| compound | symmetry | system | method | remark | result | measured |
|---|---|---|---|---|---|---|
| c-boron nitride | - | -3% (110) biaxial strain, out-of-plane dimension fixed | HSE06@PBE | - | computed VBM–CBM gap 5.60 eV | unstrained BN (cubic, F-43m): band gap = 6.4 eV |
| AuCu3-type LaPd$_3$ | - | (001) in-plane biaxial strain of -1.2% | PET-OMAD-S (machine-learned potential) | without LO-TO splitting | highest phonon wavenumber at q = 0 (without LO–TO splitting) 193 cm⁻¹ | - |
| hexagonal hafnium tantalum nitride (HfTaN$_2$) | No. 187 | using the HfMoN$_2$ cell parameters | r2SCAN | - | in-plane ρ$_0$ × λ (⊥ c) 18.54 10⁻¹⁶ Ω m²; ρ$_{0λ}$ along c 8.884 10⁻¹⁶ Ω m² | - |
| α-germanium telluride | - | (0001) in-plane biaxial strain of -3% | PBE | - | min. optical phonon freq. at Γ (imag. as negative) 115.3 cm⁻¹ | - |
| B2 RuGa | Pm-3m | -1% biaxial strain in the (110) plane | LDA | - | min. optical phonon freq. at Γ (imag. as negative) 222.6 cm⁻¹ | - |
| rock salt barium oxide | No. 225 | - | LDA | - | C$_{44}$ 34.36 GPa; isotropic Poisson ratio (VRH) 0.296; longitudinal wave speed c$_L$ in a polycrystal 4.736 km/s; transverse elastic wave velocity in the polycrystal 2.549 km/s; θ$_D$^el 310.4 K | C44 = 33.7 GPa (experimental value quoted from Madelung's handbook), Poisson's ratio = 0.282 (rock salt, 280 K, adiabatic, Hill average of single-crystal constants, ultrasonic pulse), longitudinal speed of sound = 4.489 km/s (rock salt, 280 K, adiabatic, Hill average of single-crystal constants, ultrasonic pulse), transverse speed of sound = 2.436 km/s (rock salt, single crystal, 298 K, Hill average from single-crystal constants, ultrasonic pulse), Debye temperature = 290.9 K (rock salt, 298 K, from elastic constants, Hill average of single-crystal elastic constants, ultrasonic pulse) |
| CaCN2 | R-3m | +1.5% biaxial strain in the (0001) plane | PBEsol | - | min. optical phonon freq. at Γ (imag. as negative) 242.8 cm⁻¹ | - |
| tetragonal cadmium zinc sulfide (CdZnS$_2$) | No. 115 | (001) in-plane biaxial strain of -2.4% | Stillinger-Weber (force field) | - | strain-induced change in total energy 10.18 meV/atom; avg. in-plane stress (+ = tension) -3.019 GPa | - |
| hexagonal magnesium molybdenum nitride (MgMoN$_2$) | No. 194 | (0001) in-plane biaxial strain of -2% | PBEsol | - | computed lowest direct bandgap 1.807 eV | - |
| trigonal gallium aluminum phosphide (GaAlP$_2$) | No. 156 | (0001) in-plane biaxial strain of +1% | PBEsol | - | ε$_{zz}$ (z normal to the (0001) plane) -0.444 % | - |
| face-centered tetragonal indium | - | (110) in-plane biaxial strain of +1% | PBE | doubtful | strain-induced change in total energy 1.178 meV/atom | - |
| fluorite-type platinum dialuminide | - | at a pressure of 3 GPa | EAM (force field) | without LO-TO splitting | highest phonon wavenumber at q = 0 (without LO–TO splitting) 259 cm⁻¹ | - |
| zinc blende ZnTe | - | - | PBEsol | - | bulk modulus K 51 GPa | bulk modulus = 51 GPa |
| SrCd2As2 | P-3m1 | - | optB88-vdW | - | volume per atom 26.7 Å^3/atom | - |
| AlB2-type TaB2 | P6/mmm | -2% biaxial strain in the (11-20) plane | PET-MAD-S 1.6 (machine-learned potential) | without LO-TO splitting | highest phonon wavenumber at q = 0 (without LO–TO splitting) 890 cm⁻¹ | - |
| cubic Al (aluminum) | No. 225 | - | PBEsol | - | bulk modulus K 82 GPa | bulk modulus = 75.2 GPa |
| trigonal Ag-Cu-Ga compound AgCuGa | No. 156 | - | PET-OMat-S (machine-learned potential) | - | volume per atom 15.6 Å^3/atom | - |
| CuGeP2 | I-42d | - | revTPSS | - | computed VBM–CBM gap 0.00 eV | - |
| tetragonal hafnium ruthenium platinum silicide (HfRuPtSi$_2$) | No. 119 | - | PBEsol | - | electron-phonon resistivity at 300 K 21.8 μΩ·cm | - |
| tetragonal magnesium zinc oxide (Mg$_3$ZnO$_4$) | No. 123 | (001) in-plane biaxial strain of -1.6% | PBEsol | - | ε$_{zz}$ (z normal to the (001) plane) 1.272 % | - |
| Nb3Al5 | P4/mmm | - | r2SCAN | - | min. optical phonon freq. at Γ (imag. as negative) 131.5 cm⁻¹ | - |
| cubic hafnium scandium nitride (Hf$_3$ScN$_4$) | No. 221 | - | PBEsol | - | bulk modulus K 277 GPa | - |
| L12 ScAl3 | Pm-3m | - | PBEsol | - | length of lattice vector a 4.073 angstrom; crystal density 3.095 g/cc; average distance from each atom to its closest neighbor 2.880 angstrom; smallest first-neighbour distance of aluminum 2.880 angstrom; maximum first-shell Al–neighbour separation r$_{max}$ 2.880 angstrom | a = 4.1 Å (Cu3Au type), density = 3.032 g/cm³ (X-ray density) |
| InI | Cmcm | at 4 GPa | PET-OMAD-S (machine-learned potential) | - | bulk modulus K 42 GPa | - |